| compound | symmetry | case | theory | remark | atomic volume [Å^3/atom] | lab value |
|---|---|---|---|---|---|---|
| HgZnTe2 | R3m, rhombohedral | +1% biaxial strain parallel to (11-20) | Stillinger-Weber (force field) | - | 31 | - |
| CrF3 | R-3c, rhombohedral | ferromagnetic (0001) planes stacked antiferromagnetically | DFT (PBEsol) | - | 12 | - |
| Cs6OCl4 | R-3c, rhombohedral | -1% axial strain in the [0001] direction | DFT (PBEsol) | - | 37 | unstrained Cs6OCl4 (R-3c): volume 38.18 Å³/atom (diffraction) |
| ScGa3N4 | Pm-3m | - | DFT (PBE) | - | 10 | - |
| TaMoS2Se2 | P3m1 | - | rev-vdW-DF2 | - | 20 | - |
| ZnSe | - | - | MACE-MPA-0 (machine-learned potential) | - | 24 | volume 22.55 Å³/atom (diffraction) |
| HfSSe | C2/m, monoclinic | at p = 6 GPa | r2SCAN+rVV10 | - | 21 | - |
| SiO2 | C2/c, monoclinic | - | rigid-ion Morse (force field) | doubtful: it relaxed to a cell whose proportions differ from the given one's by over 8% | 13 | volume 17.22 Å³/atom (diffraction) |
| Ta2O5 | Cmmm, orthorhombic | +0.8% biaxial strain parallel to (001) | PET-OMAD-S (machine-learned potential) | - | 14 | unstrained Ta2O5 (Pmmm): volume 12.73 Å³/atom (diffraction) |
| hcp Mg | - | at p = 1.5 GPa | RPBE | - | 23 | Mg (P63/mmc) at ambient pressure: volume 23.79 Å³/atom (diffraction) |
| PrNi2Si2 | I4/mmm, tetragonal | - | r2SCAN+rVV10 | - | 15 | volume 15.77 Å³/atom (diffraction) |
| Ga2Al2AsP3 | Fmm2 | +1% uniaxial strain along [010] | DFT (PBE) | - | 22 | - |